Computed values

crystal; space group; case; method; result; measured
CaV2O5; Pmmn, no. 59; -; PBEsol+DMFT at 600 K; share of the density of states projected onto magnetic ions at the poorer edge of that gap 84 %; -
NaBaBO3; C2/m, no. 12; -; r2SCAN+rVV10; "shear modulus 31 GPa; Young's modulus E 82 GPa"; -
LiBaSb; P63/mmc, no. 194; -; HSE06 hybrid DFT; calculated Eg 1.29 eV; -
Co4Ga3Sn; R-3m; (01-18) surface; r2SCAN meta-GGA; work function 4.64 eV; -
NiSiO3; C2/c; -; r2SCAN+U; calculated minimum direct energy gap 3.66 eV; -
In4SnSe8; R3m; -; GW (G0W0@HSE06); calculated Eg 0.79 eV; -
CdSb2; I4122, no. 98; -; r2SCAN meta-GGA; formation enthalpy -0.06 eV per atom; -
Dy4CoCd; F-43m, no. 216; -; r2SCAN meta-GGA; average volume per atom 24.7 Å3/atom; -
InZr4N3; P63/mmc, no. 194; -; r2SCAN meta-GGA; net spin moment 0.00 μB/atom; -
Ti5Sb; Cmmm, no. 65; (100)-oriented surface; r2SCAN meta-GGA; work function 3.88 eV; -
Pb3Ga3TaSi2O14; P321; -; derived from the RPA on formation and cohesion (on r2SCAN's orbitals); RPA-calculated energy of formation per atom of oxygen -3.82 eV; -
Sr2CoGe2O7; P-421m; -; HSE06 hybrid DFT; calculated Eg 3.39 eV; -
SrCu3Ga2; Cmcm; -; r2SCAN meta-GGA; net spin moment 0.00 μB/atom; -
Ba6Ni5O15; R32; -; r2SCAN+U; "ρ 6.21 g/cm³; energy relative to competing phases -4 meV atom⁻¹"; -
Ba5As2O2; Ima2, no. 46; -; HSE06 hybrid DFT; calculated minimum direct energy gap 1.83 eV; -
SrV4O8; P21/c, no. 14; -; r2SCAN+U; E(lowest non-altermagnetic order) − E(lowest altermagnetic order) -22.5 meV per magnetic atom; -
chalcopyrite magnesium silicon phosphide; -; -; r2SCAN's harmonic phonons; "ΔEg(ZPR) at fixed lattice constants with r²SCAN phonons -83 meV; band gap renormalization at 300 K (fixed lattice, r2SCAN phonons) -136 meV"; -
BeSnSb2; I-42d, no. 122; -; vdW-DF-cx; net spin moment 0.00 μB/atom; -
RaSn; Cmcm; -; r2SCAN meta-GGA; formation enthalpy -0.71 eV per atom; -
AgCr3O8; C2/m; -; r2SCAN+U, by a search for non-collinear orders; net moment μ_net with unconstrained spin directions 0.00 μB per formula unit; -
larnite (dicalcium silicate); -; -; diffusion Monte Carlo on cohesion (with LDA's fixed nodes, against r2SCAN); DMC correction to the cohesive energy -0.09 eV per atom; -
delta′-strontium metasilicate; P21/c, no. 14; (001)-oriented surface; r2SCAN meta-GGA; surface energy 0.83 J/m2; -
Sb2O5; C2/c; -; r2SCAN meta-GGA; average volume per atom 11.5 Å3/atom; volume 11.37 Å³/atom (diffraction)
Pr2Mn3CoGe4; P-4m2, no. 115; -; DFT (PBEsol); bulk elastic modulus 120 GPa; -
B2 ruthenium aluminide; Pm-3m, no. 221; -; r2SCAN+DMFT at 600 K with a fixed double counting, paramagnetic; "paramagnetic DMFT band gap 0.0 eV; DFT+DMFT mass enhancement factor 1.20; instantaneous local moment from dynamical mean-field theory 1.361 Bohr magnetons; long-time local moment from DMFT 0.10 Bohr magnetons"; band gap 0 eV (metallic, no gap)
Sc2InS; R-3m, no. 166; -; r2SCAN meta-GGA; average volume per atom 20.9 Å3/atom; -
HfZr5N6; P63/mcm, no. 193; (21-30)-oriented surface; r2SCAN meta-GGA; work function 3.02 eV; -
clinoenstatite-type magnesium metagermanate; -; (130)-oriented surface; r2SCAN meta-GGA; surface energy 1.13 J/m2; -
Cu2ZnSiTeS3; Cm, no. 8; -; r2SCAN+rVV10; formation enthalpy -0.52 eV per atom; -
SnGeO4; Cmmm, no. 65; -; r2SCANh; "calculated minimum direct energy gap 2.91 eV; ρ 6.70 g/cm³; energy relative to competing phases 53 meV atom⁻¹"; -
Mg2CdZnS4; Pmn21, no. 31; -; r2SCAN+rVV10; calculated Eg 2.98 eV; -
Li2NiGe2; P4/mbm, no. 127; (101)-oriented surface, no spin; r2SCAN meta-GGA; surface energy 0.71 J/m2; -